Calculated properties

Pb2SSnTe2 (P3m1), at 1.5 GPa by LDA (remark: without LO-TO splitting) => ω_max(Γ) 186 1/cm
Rb2LaYTe4 (P2/m) by r2SCAN+D3(BJ)-ATM => E_f -1.72 eV/atom
LiCN (lithium cyanide) (Pmmn) by HSE => E_f -0.24 eV/atom; vs measured: LiCN (Pnma): formation enthalpy -121 kJ/mol, or -0.418 eV/atom
AsCdGeP (I212121) by LAK (remark: doubtful: it includes the strain energy of another functional's geometry) => E_f -0.17 eV/atom
NiRh2Ti3 (P4/mmm) by HSE => electronic density of states near the Fermi level (within about 0.2 eV) 0.717 states/eV per atom, arithmetic mean of the Voigt and Reuss shear moduli 48.68 GPa, Hill-averaged Young's modulus 134.9 GPa, elastic tensor component C11 239.1 GPa, elastic tensor component C12 173.5 GPa, elastic tensor component C13 164.5 GPa
OSc4 (Pm-3m) by HSE => E_f -1.09 eV/atom
Zr4N4At3Br (Fmm2) by HSE06+D3(BJ) (remark: doubtful) => hole effective mass (harmonic mean over directions) 0.430 mₑ
CoInO4 (P21/c) by GGA-PBEsol (remark: without LO-TO splitting) => ω_max(Γ) 683 1/cm
CoHfMoTi (P4mm), constrained to the HfTiMoPt lattice by r²SCAN => electronic density of states near the Fermi level (within about 0.2 eV) 0.895 states/eV per atom, ⟨vF⟩ 3.740 10⁵ m/s, spin polarisation of the electronic states near the Fermi level -2.41 %, largest on-site spin moment 1.374 μB
O5Sr4Zn (I4/mmm) by r²SCAN => atomic volume 15.9 Å³ per atom
ordered Hg0.5Zn0.5Se (Cm) by r²SCAN (remark: without LO-TO splitting) => ω_max(Γ) 212 1/cm
Ti4W (I4/m) by r²SCAN (remark: without LO-TO splitting) => ω_max(Γ) 267 1/cm
Mo3Ta2V (P4/mmm) by GGA-PBEsol => elastic tensor component C33 411.7 GPa, elastic tensor component C44 52.78 GPa, unscreened plasma energy averaged over polarisation directions 7.748 eV, in-plane Drude plasma frequency 7.958 eV, c-axis unscreened plasma energy 7.309 eV, mean ρ0 × λ over crystal directions 6.734 10⁻¹⁶ Ω m²
GaSb3Se4Te2 (R3m) by r²SCAN => electronic density of states near the Fermi level (within about 0.2 eV) 0.052 states/eV per atom
ordered Mg0.5Cd0.5SiSb0.5P1.5 (P1) by GGA-PBEsol => hole effective mass (harmonic mean over directions) 0.274 mₑ, arithmetic mean of the Voigt and Reuss shear moduli 30.87 GPa, Hill-averaged Young's modulus 80.49 GPa, highest Gamma-point phonon wavenumber of the calculated cell 467.2 1/cm, energy relative to the composition-weighted average of MgCdSi2P4 and MgCdSi2Sb4 in their I-4 forms 28.03 meV per atom, Poisson's ratio (Voigt–Reuss–Hill average) 0.304
Ag3AuSeTe (R3) by LDA (remark: doubtful: it includes the strain energy of another functional's geometry) => E_f 0.08 eV/atom
In2S2Se (I41md) by r²SCAN => a 7.402 Å, cell length c 11.41 Å, density 3.961 g cm⁻³, mean NN distance 2.489 Å, mean interatomic distance between indium and its 4 nearest neighbouring atoms 2.523 Å
NbPd8V3 (C2/m) by GGA-PBEsol => density 10.68 g cm⁻³, mean NN distance 2.668 Å, a 9.011 Å, unit-cell parameter b 8.214 Å, cell length c 4.687 Å, lattice angle β of the conventional cell 100.4 degrees
Mo3Se8Sn (R-3) by r²SCAN => frequency of the lowest Γ-point optical mode (negative values denote imaginary frequencies) 61.89 1/cm
CuRhSi2Ti (I-4m2) by GGA-PBEsol => atomic volume 13.8 Å³ per atom
FrRbTiCl6 (F-43m), on the lattice of FrCsTiCl6 by EV93 => mean high-frequency relative permittivity 2.879, n∞ (orientational average) 1.697, refractive index difference ne − no 0.000
LaAg2GeSi (I4mm) by vdW-DF3-opt2 => atomic volume 20.1 Å³ per atom
α-cristobalite silicon(IV) oxide (P41212) by LDA => atomic volume 13.7 Å³ per atom; vs measured: volume 14.36 Å³/atom (301 K, diffraction)
Mn2GaGe (I4mm) by r²SCAN => net magnetic moment μ 1.67 Bohr magnetons per atom
MgCd4Se5 (R3m) by PET-MAD-S 1.6 (machine-learned potential) => frequency of the lowest Γ-point optical mode (negative values denote imaginary frequencies) 25.37 1/cm
Ir3Mo2PtW2 (Cmm2) by r²SCAN => E_f -0.33 eV/atom
LaMgNO (Pmc21) by MACE-MPA-0 (machine-learned potential) (remark: without LO-TO splitting) => ω_max(Γ) 469 1/cm
HfRuI6 (P-31m), -0.75% biaxial strain in the (0001) plane by HSE06+D3 => atomic volume 37.4 Å³ per atom
NiCu2Pt (P4/mmm), on the lattice of NiCu2In by PBEsol+SOC => electronic density of states near the Fermi level (within about 0.2 eV) 1.309 states/eV per atom, largest on-site spin moment 0.035 μB
O3ScV (R3c) by BLYP => electronic density of states near the Fermi level (within about 0.4 eV) 0.489 states/eV per atom, spin polarisation of the electronic states near the Fermi level 99.55 %, largest on-site spin moment 1.751 μB
AuCrO2 (R-3m) by r²SCAN (remark: not the ground state) => largest on-site spin moment 2.603 μB
B5N4P (I-4), +2.4% uniaxial deformation along [001] by GGA-PBEsol (remark: without LO-TO splitting) => ω_max(Γ) 1036 1/cm